orthorhombic ZnFe2S4 (Ama2, #40) | HSE06 | volume: 22 Å³ per atom
monoclinic CuMgAlTe3 (Cc, #9) | r2SCAN+rVV10 | volume: 29 Å³ per atom
monoclinic HgCdO2 (C2/m, #12) | r2SCAN+rVV10 | shear modulus: 23 GPa | Young's modulus: 61 GPa
cubic ZrTi2Nb (F-43m, #216) | r2SCAN | energy of formation: 0.1 eV per atom
orthorhombic V6C5 (Cmmm, #65), spin polarisation off | r2SCAN | volume: 10 Å³ per atom [measured: V6C5 (P3112): volume = 9.79 Å³/atom (diffraction)]
monoclinic TiTaO3 (P21/m, #11) | the learned potential PET-MAD, at its own relaxed structure and not DFT's | volume in a learned potential, at its own relaxed structure: 11.37 Å³ per atom | formation energy in a learned potential, at its own relaxed structures: -2.860 eV per atom | energy above rivals in a learned potential, at its own relaxed structures: 59 meV per atom
Nb2SeO6 (P1) | r2SCAN+rVV10 | calculated least direct gap: 1.19 eV
monoclinic Zr2SnO6 (P21/c, #14) | r2SCAN+rVV10 | energy of formation: -3.1 eV per atom
tetragonal Ag2HfGeO5 (P41, #76) | r2SCAN | net moment: 0.0 μB per atom
monoclinic MgAl2SiO6 (P2/c, #13) | r2SCAN | density: 3.48 g/cm³ | energy above competing phases: 17 meV/atom | cohesive energy: 6.23 eV/atom
monoclinic LaPtNbO6 (P21/m, #11) | r2SCAN | volume: 13 Å³ per atom
triclinic ScMg3W6Si8 (P1, #1) | PBEsol | energy of formation: -0.3 eV per atom
orthorhombic ScNiPt (Pnma, #62) | r2SCAN | energy of formation: -0.8 eV per atom
Zn2OSe (I-42d) | r2SCAN+rVV10 | calculated band gap: 1.1 eV
trigonal La4O5 (P-3m1, #164) | r2SCAN | density: 6.33 g/cm³ | energy above competing phases: 8 meV/atom | cohesive energy: 6.73 eV/atom | states at Fermi level: 0.08 per eV per atom
Mg5O3 (R-3m) | r2SCAN | energy of formation: -2.1 eV per atom
NiAs-type VTe (P63/mmc) | r2SCAN+rVV10 | largest atomic moment: 2.52 μB | magnetisation: 0.00 T | lead of parallel spins over the best other order: -159.3 meV per magnetic atom
Li2Se2O7 (P-1), (010) surface | r2SCAN | surface energy: 0.2 J/m²
hexagonal Na6Cd2O2(O2)3 (P-6m2, #187) | HSE06 | calculated least direct gap: 1.83 eV | calculated band gap with spin-orbit coupling: 1.81 eV
triclinic Zr2TiO6 (P-1, #2) | r2SCAN | energy of formation: -3.6 eV per atom
hexagonal YPtAl (P-6m2, #187) | r2SCAN | energy of formation: -1.1 eV per atom
monoclinic Zr5Al3C2 (C2/c, #15), spin polarisation off | r2SCAN | density: 5.42 g/cm³ | cohesive energy: 6.12 eV/atom | states at Fermi level: 0.453 per eV per atom
(100) orthorhombic LiCd2InTe4 surface (Pmn21, #31) | r2SCAN | surface energy: 0.3 J/m²
monoclinic CoAgAs (P21/m, #11) | r2SCAN+rVV10 | net moment: 0.1 μB per atom